First-principles data

compound & space group & case & observed & functional & remark & result \\
\hline
Pb$_2$SnSe$_3$ & Pmmm & - & - & RPBE & - & density of states within about 0.4 eV of the Fermi energy 0.378 states/eV per atom \\
W$_3$C & Pnma & -2.4% biaxial strain parallel to (010) & - & LAK & - & calculated band gap 0.00 eV \\
ordered Al$_{0.25}$Ga$_{0.75}$P & P-43m & - & - & PBEsol & - & E$_f$ -0.45 eV/atom \\
TiSO$_5$ & Pnma & +1.6% biaxial strain parallel to (001) & - & PBEsol & doubtful & harmonic mean of the directional hole effective masses 1.696 mₑ \\
low quartz (SiO$_2$) & - & - & - & PBEsol & - & E − E(Cmce) -4.97 meV atom⁻¹ \\
ordered Si$_{0.5}$Sn$_{0.5}$ & Pm-3m & - & - & PET-OMat-S (machine-learned potential) & - & volume 21.5 Å3/atom \\
LiAgCl$_2$ & R-3m & -1% axial strain in the [0001] direction & - & PBE+D3(BJ) & - & conduction-band effective mass 0.38 mₑ \\
MgZn$_3$S$_2$Se$_2$ & P3m1 & -2.25% [0001] uniaxial strain, lateral dimensions fixed & - & MACE-MPA-0 (machine-learned potential) & - & E$_{strained}$ − E$_{unstrained}$ 4.059 meV atom⁻¹; uniaxial stress σ (positive in tension) -2.556 GPa \\
CdSnS$_2$ & R-3m & - & - & PBEsol & - & mass per unit volume 5.623 g/cc; mean NN distance 2.763 Å; unit-cell parameter a 3.975 Å; unit-cell edge length c 19.12 Å; average distance from the Cd site to its 6 nearest neighbors 2.731 Å \\
Sn$_2$Mo$_2$S$_7$Se & P3m1 & - & - & LDA & - & calculated band gap 0.00 eV \\
Hf$_5$SiN$_8$ & R-3m & - & - & MACE-MPA-0+D3(BJ) (machine-learned potential) & - & lowest ω$_{opt}$(Γ) (< 0 if imaginary) 51.06 cm-1 \\
HgS & P63mc & started as P63mc (form 2) & HgS (α (cinnabar), P3121): formation enthalpy = -0.302 eV/atom (298 K) & PBE & doubtful: it includes the strain energy of another functional's geometry & E$_f$ -0.16 eV/atom \\
LuGa$_2$AlS$_6$ & R3 & +3% biaxial strain parallel to (0001) & - & HSE06@PBE & - & calculated band gap 1.83 eV \\
OsSb$_2$ & Pnnm & +1% axial strain in the [100] direction & - & r2SCAN & without LO-TO splitting & top zone-centre optical mode 232 cm-1 \\
cubic perovskite SrZrO$_3$ & - & 2.5 GPa & SrZrO3 (Pnma) at ambient pressure: volume = 13.79 Å³/atom (diffraction) & PBEsol & - & volume 13.9 Å3/atom \\
ordered In$_{0.25}$Al$_{0.75}$As & Amm2 & lattice parameters set to GaAl$_3$As$_4$ values & - & PBEsol & - & mean NN distance 2.438 Å; average distance from the In site to its 4 nearest neighbors 2.551 Å \\
Mg2SnGeO6 & R3 & - & - & B3LYP & - & calculated band gap 4.25 eV \\
3C-SiC & F-43m & +1.2% uniaxial strain along [110] & unstrained SiC (F-43m): volume = 10.35 Å³/atom (diffraction) & r2SCAN & - & volume 10.4 Å3/atom \\
ordered Ni$_2$Ge$_{0.5}$Si$_{0.5}$ & P-6m2 & - & - & PBEsol & - & unit-cell parameter a 3.923 Å; unit-cell edge length c 4.968 Å; mass per unit volume 8.415 g/cc; mean NN distance 2.324 Å; d$_{min}$(Ge–first shell) 2.265 Å; maximum distance from Ge to its first-shell neighbors 2.593 Å \\
PbZnSe$_2$ & R-3m & lattice parameters set to PbZnS$_2$ values & - & PBE & - & mean NN distance 2.705 Å; average distance from the Se site to its 6 nearest neighbors 2.788 Å \\
NaBaIn$_3$P$_4$ & P-43m & - & - & PBE+D4 & doubtful; without LO-TO splitting & top zone-centre optical mode 373 cm-1 \\
ordered W$_{0.25}$Mo$_{0.75}$S$_2$ & Imm2 & -1% biaxial strain parallel to (010) & - & MACE-MPA-0+D3(BJ) (machine-learned potential) & - & E$_{strained}$ − E$_{unstrained}$ 4.141 meV atom⁻¹; average of the two in-plane principal stresses (tension taken as positive) -3.795 GPa \\
CaTiAsBr & Pmm2 & - & - & revPBE & - & density of states within about 0.2 eV of the Fermi energy 0.672 states/eV per atom; average band velocity magnitude at E$_F$ 2.706 10⁵ m/s; spin polarization near E$_F$ 82.40 %; maximum local spin moment 1.768 μ_B \\
half-Heusler TiCoAs & - & 5 GPa & - & HSE06 & - & calculated band gap 1.85 eV \\
TiPtSi & F-43m & - & - & PBE & doubtful: it includes the strain energy of another functional's geometry & E$_f$ -0.94 eV/atom \\
ordered Mg$_{0.2}$Zn$_{0.8}$O & Cm & +2% biaxial strain parallel to (100) & - & PBE & - & unit-cell parameter a 10.85 Å; unit cell dimension b 3.342 Å; unit-cell edge length c 8.161 Å; mass per unit volume 4.831 g/cc; mean NN distance 2.008 Å; d$_{min}$(O–first shell) 1.994 Å \\
Sn$_3$SeTe$_2$ & P-3m1 & - & - & LDA & - & volume 29.4 Å3/atom \\
AuCuSn$_2$ & Pmma & [100], [001] shear strain component = +1.5% & - & PBE & - & density of states within about 0.2 eV of the Fermi energy 0.349 states/eV per atom \\
Li$_2$TeO$_3$ & Cc & - & - & WC & - & conduction-band effective mass 0.93 mₑ \\
MnZnO$_2$ & P3m1 & +1.6% axial strain in the [1-100] direction & - & TPSS & not the ground state & density of states within about 0.2 eV of the Fermi energy 0.097 states/eV per atom; spin polarization near E$_F$ 77.16 %; maximum local spin moment 4.406 μ_B \\
AlB2N3 & Cmcm & at 4 GPa & - & rev-vdW-DF2 & - & calculated band gap 2.58 eV \\
ferroelectric LiNbO$_3$ & - & - & volume = 10.63 Å³/atom (293 K, diffraction) & PBE & - & volume 10.9 Å3/atom \\